Task: estimate the r2SCAN meta-GGA result for RhCo<sub>4</sub>Fe<sub>3</sub> (space group P4/mmm).
Answer: Fe–Co nearest-neighbor distance 2.44 Å and Co–Rh nearest-neighbor distance 2.52 Å

Task: estimate the r²SCAN + spin-orbit coupling result for AlYBa<sub>2</sub>Te<sub>5</sub> (space group Cmc2<sub>1</sub>).
Answer: valence-band spin-splitting energy 0.00 meV, VB spin-splitting coefficient α 0.06 eV Å and spin splitting of the conduction band 0.00 meV

Q: What does r2SCAN meta-GGA give for BaInF6 (space group P2/c)?
A: The largest sphere-integrated spin magnetic moment is 0.46 Bohr magnetons.

Task: estimate the r2SCAN meta-GGA result for Pd<sub>2</sub>ScCa (space group P4/mmm).
Answer: ⟨V<sub>Bader</sub>⟩(Ca) 13.8 Å3, ⟨V<sub>Bader</sub>⟩(Sc) 10.8 Å3 and ⟨V<sub>Bader</sub>⟩(Pd) 27.1 Å3

Q: What does r²SCAN + spin-orbit coupling give for AgYOTe (space group P4/nmm)?
A: The valence-band spin-splitting energy is 0.00 meV, the VB spin-splitting coefficient α is 0.00 eV Å, the spin splitting of the conduction band is 0.00 meV and the conduction-band spin-splitting constant α is 0.00 eV Å.

Task: estimate the r2SCAN meta-GGA result for bismuth oxyfluoride (space group Pbcm).
Answer: cell volume per atom 14.7 Å³/atom
In experiments on BiOF (P4/nmm), the volume is 14.66 Å³/atom (diffraction).

Task: estimate the r2SCAN meta-GGA result for Ga<sub>2</sub>Ag<sub>2</sub>Sr (space group I4/mmm).
Answer: Ag 4d electron count per atom (filled states) 9.8, band center ε_4d − E<sub>F</sub> of occupied Ag states -5.26 eV, Ga 4s electron count per atom (filled states) 1.4, band center ε_4s − E<sub>F</sub> of occupied Ga states -6.02 eV, Ga 4p electron count per atom (filled states) 2.4 and band center ε_4p − E<sub>F</sub> of occupied Ga states -2.65 eV

Q: What does r2SCAN meta-GGA give for Al<sub>3</sub>Mg<sub>9</sub>Ca (space group C2/m)?
A: The ⟨V<sub>Bader</sub>⟩(Ca) is 17.1 Å3, the ⟨V<sub>Bader</sub>⟩(Mg) is 12.2 Å3 and the ⟨V<sub>Bader</sub>⟩(Al) is 51.8 Å3.

Task: estimate the r2SCAN meta-GGA result for Zn<sub>4</sub>Pt<sub>3</sub>Sr<sub>2</sub> (space group Cmce).
Answer: ω<sub>p</sub> 3.64 eV, rms Fermi velocity ⟨v_F²⟩^(1/2) 5.32 ×10⁵ m/s, ρ<sub>0λ</sub> product 21.5 ×10⁻¹⁶ Ω m², ħω_p,min 2.92 eV, largest intraband plasma frequency 4.71 eV and product of bulk resistivity and mean free path (ρ<sub>0λ</sub>) along the optimal axis 14.0 ×10⁻¹⁶ Ω m²

Task: estimate the r²SCAN+U result for Mo<sub>4</sub>SrO<sub>12</sub> (space group Im-3m).
Answer: magnetization M 0.03 μB per atom

Q: What does r2SCAN meta-GGA give for Ti4V3Mn5 (space group Amm2)?
A: The DOS(E<sub>F</sub>) is 0.48 per eV per atom.

Q: What does r²SCAN+U give for NpTl<sub>2</sub>F<sub>6</sub> (space group Cmcm)?
A: The ⟨V<sub>Bader</sub>⟩(Tl) is 27.5 Å3, the ⟨V<sub>Bader</sub>⟩(Np) is 15.2 Å3 and the ⟨V<sub>Bader</sub>⟩(F) is 14.5 Å3.

Task: estimate the r²SCAN+rVV10 result for SrAu2Sb2 (space group P21/m).
Answer: density of states at the Fermi level with spin-orbit coupling 0.26 per eV per atom

Q: What does r²SCAN+rVV10 give for C8H20N14Ni (space group P-1)?
A: The elastic constant C<sub>24</sub> is -3.6 GPa, the elastic constant C<sub>25</sub> is -4.3 GPa, the elastic constant C<sub>26</sub> is -11.2 GPa, the elastic constant C<sub>34</sub> is -5.8 GPa, the elastic constant C<sub>35</sub> is -5.6 GPa and the elastic constant C<sub>36</sub> is 0.3 GPa.

Q: What does r²SCAN+U give for MgCr<sub>2</sub>Sb<sub>2</sub>P<sub>4</sub>O<sub>16</sub> (space group P-1)?
A: The average Mg Bader charge is 1.78 e, the average Cr Bader charge is 1.56 e, the average Sb Bader charge is 2.10 e, the average P Bader charge is 3.86 e and the average O Bader charge is -1.53 e.

Q: What does r²SCAN+rVV10 give for La<sub>2</sub>CaSrTe<sub>4</sub> (space group P2/m)?
A: The ε<sub>1</sub> at 633 nm is 3.1 and the imaginary permittivity ε″ at 633 nm is 2.1.

Task: estimate the r2SCAN meta-GGA result for Al<sub>8</sub>AuRh<sub>2</sub> (space group C2/m).
Answer: unscreened Drude plasma frequency ħω_p 4.24 eV, lowest principal unscreened plasma frequency 3.25 eV, lowest plasmon energy ħω_pl 18.19 eV, solar absorptivity of the opaque material 42 %, light transmittance τ<sub>v</sub> of a 10 nm layer 19 % and width of the hyperbolic region 0.00 eV

Q: What does HSE06 hybrid DFT give for Eu2Fe(BO3)2 (space group C2/m)?
A: The calculated smallest valence-to-conduction band separation at the same k-point is 1.82 eV.

Task: estimate the r2SCAN meta-GGA result for PtRuNiTi (space group Pmmm).
Answer: magnetization M 0.15 μB per atom

Q: What does r²SCAN+rVV10 give for Y2ZnTe (space group Cmcm)?
A: The volume scaling exponent of the magnetic moment is 2.12 and the modulus of hydrostatic compression is 64.5 GPa.

Task: estimate the r2SCAN meta-GGA result for BaCu3Zn2 (space group P6/mmm).
Answer: cell volume per atom 17.8 Å³/atom

Q: What does r2SCAN meta-GGA give for Sn<sub>4</sub>Cu<sub>2</sub>SrBa (space group Amm2)?
A: The wavelength of the reflectance dip is 440 nm and the reflectance R(λ<sub>dip</sub>) is 44 %.

Task: estimate the r2SCAN meta-GGA result for Au<sub>2</sub>MgGe (space group P2<sub>1</sub>/m).
Answer: wavelength of the reflectance dip 670 nm and reflectance R(λ<sub>dip</sub>) 63 %

Task: estimate the r²SCAN+U result for PuCa<sub>3</sub>O<sub>6</sub> (space group R-3).
Answer: ⟨V<sub>Bader</sub>⟩(Ca) 12.3 Å3, ⟨V<sub>Bader</sub>⟩(Pu) 14.0 Å3 and ⟨V<sub>Bader</sub>⟩(O) 16.6 Å3